Simulation summary

Q: What does HSE06 hybrid DFT give for Al6NP5 [#156]?
A: The computed band gap is 1.48 eV.

Q: What does evGW0@PBEsol give for Ca2BiSbO6 [R-3]?
A: The computed band gap is 4.10 eV.

Task: estimate the vdW-DF-cx result for VRuSi [#194].
Answer: computed band gap 0.00 eV

Q: What does SG4 give for SrMg2Se3 [#71]?
A: The computed band gap is 1.75 eV.

Q: What does PBEsol+DMFT give for PdNiO2 [#166] ((0001) biaxial strain, ε = -0.5%)?
A: The computed band gap is 0.00 eV.

Task: estimate the N12 result for Ni2Al [P-62m].
Answer: computed band gap 0.00 eV

Q: What does HSE06 hybrid DFT give for rock-salt CaTe [Fm-3m]?
A: The computed band gap is 2.34 eV.
In experiments on CaTe (Fm-3m), the optical gap is 4.1 eV.

Task: estimate the HSE06 hybrid DFT result for ScInN2 [I41/amd] (at 7.5 GPa).
Answer: computed band gap 2.71 eV

Task: estimate the r2SCAN meta-GGA result for SnS2 [#227] (-2.4% strain applied along the [001] axis).
Answer: computed band gap 1.41 eV
In the lab, unstrained SnS2 (P-3m1) shows a band gap of 2.28 eV (single crystal, XPS and inverse photoemission).

Task: estimate the MS-PBEl result for HfMoCu [#129].
Answer: computed band gap 0.00 eV

Task: estimate the DFT (PBEsol) result for BaAg2F8 [#97].
Answer: computed band gap 1.78 eV

Q: What does LAK give for FrBaF3 [#221]?
A: The computed band gap is 5.40 eV.

Q: What does DFT (PBEsol) give for La2Co2I [P-6m2]?
A: The computed band gap is 0.00 eV.

Q: What does r2SCAN meta-GGA give for zinc-blende MgSe [#216] (at a pressure of 0.5 GPa)?
A: The computed band gap is 3.38 eV.
In the lab, MgSe (zincblende, F-43m) at ambient pressure shows a band gap of 4.0 eV.

Task: estimate the HSE06 hybrid DFT result for TeS2 [#5] (at a pressure of 2 GPa).
Answer: computed band gap 1.61 eV

Task: estimate the GW (G0W0 from r²SCAN) result for GaAlInB2N5 [Cm] (-0.8% biaxial strain in the (001) plane).
Answer: computed band gap 3.25 eV